Crystal  Space group  Case  Functional  Remark  Volume [Å³ per atom]  observed
intermetallic In₂Ga  Fmmm  Fmmm order  GGA-PBEsol  -  23.0  -
Ag  Fm-3m  -  GGA-PBE  -  18.0  volume = 16.87 Å³/atom (diffraction)
Cd3SeTe2  C2  +1.5% biaxial strain in the (001) plane  GGA-PBEsol  -  28.8  -
nickel bismuth oxide Ni₂Bi₃O₇  Cmc2₁  -  PBE+U  -  13.7  -
bracewellite (HCrO₂)  -  -  r²SCAN  -  8.1  HCrO2 (Pmn21): volume = 7.82 Å³/atom (diffraction)
magnesium manganese selenide MgMnSe₂  P3̄m1  -  GGA-PBE  not the ground state  20.7  -
D0c AlPt₃  -  -  GGA-PBEsol  -  14.5  -
silver copper oxide AgCu₇O₄  C2/m  -  GGA-PBEsol  -  13.1  -
In₂S₃ (indium(III) sulfide)  R3̄c  +0.8% biaxial strain in the (0001) plane  GGA-PBE  -  23.1  unstrained In2S3 (R-3c): volume = 21.83 Å³/atom (diffraction)
Sn₇S₂Se₅  C2/m  -  PET-MAD-S 1.6 (machine-learned potential)  -  26.6  -
titanium chromium nitride Ti₃CrN  Pm3̄m  at 1.5 GPa  SevenNet-0 (machine-learned potential)  -  13.6  -
Ga₄NAs₃  Cmmm  -  GGA-PBE  -  17.4  -
PtIn2  Fm-3m  -  MACE-MPA-0 (machine-learned potential)  -  22.7  volume = 21.37 Å³/atom (diffraction)
manganese rhodium nitride Mn₃RhN  Pm3̄m  -  GGA-PBEsol  doubtful  10.2  -
hafnium zirconium titanium nitride HfZr₆TiN₈  P2/m  -  GGA-PBEsol  -  11.5  -
intermetallic BaSn  Cmcm  -  PET-OMat-S (machine-learned potential)  -  40.8  volume = 38.53 Å³/atom (diffraction)